Cs2AgBiBr6 (space group Fm-3m) by revTPSS -> energy of formation -1.17 eV/atom
half-Heusler ZrNiSn (space group No. 216) by DFT (r2SCAN) -> energy of formation -0.75 eV/atom
spinel FeV₂O₄ by DFT (PBE) -> energy of formation -1.91 eV/atom
EuPO₄ (space group No. 14) by LAK -> energy of formation -2.97 eV/atom; vs lab value: formation enthalpy = -1870 kJ/mol (powder, 298 K, oxide melt solution calorimetry)
KGaSnSe₄ (space group No. 23) by DFT (PBEsol) -> energy of formation -0.67 eV/atom
Ni2TiIn (space group Fm-3m) by vdW-DF3-opt2 -> energy of formation -0.37 eV/atom; vs lab value: formation enthalpy = -114 kJ/mol, or -0.2954 eV/atom (298 K, direct reaction calorimetry)
CsCl-type TlI by DFT (r2SCAN) -> energy of formation -0.74 eV/atom; vs lab value: TlI (Cmcm): formation enthalpy = -124.2 kJ/mol (298 K)
tetragonal EuVO₄ (space group No. 141) by vdW-DF-cx -> energy of formation -2.84 eV/atom